Computed values

- ThCN [C2/m]: DFT (r2SCAN) mean atomic volume 17.0 Å^3/atom
- CrTi2O6 [No. 141]: DFT (r2SCAN) mean atomic volume 11.1 Å^3/atom
- CdInI3 [No. 51]: optB88-vdW mean atomic volume 39.8 Å^3/atom
- Na5TlCo2Hf2V6O24 [No. 5]: DFT (r2SCAN) mean atomic volume 13.2 Å^3/atom
- GeSi4Br2 [No. 164]: r²SCAN+D4 mean atomic volume 24.3 Å^3/atom
- Cs2HfO3 [No. 63]: DFT (r2SCAN) mean atomic volume 21.5 Å^3/atom
- NaBiTe2 [No. 227]: r²SCAN+rVV10 mean atomic volume 32.1 Å^3/atom
- CuVO4 [No. 15]: r²SCANh mean atomic volume 12.4 Å^3/atom
- NbAl12 [R-3]: DFT (r2SCAN) mean atomic volume 16.1 Å^3/atom
- Hg3(BF4)2F4 [No. 2]: HSE06+D3 mean atomic volume 14.6 Å^3/atom
- Pb2O3 (dilead trioxide) [No. 14]: hybrid DFT (HSE06) mean atomic volume 15.6 Å^3/atom; vs lab value: volume = 15.28 Å³/atom (diffraction)
- Hf3H2S2 [No. 119]: DFT (r2SCAN) mean atomic volume 14.1 Å^3/atom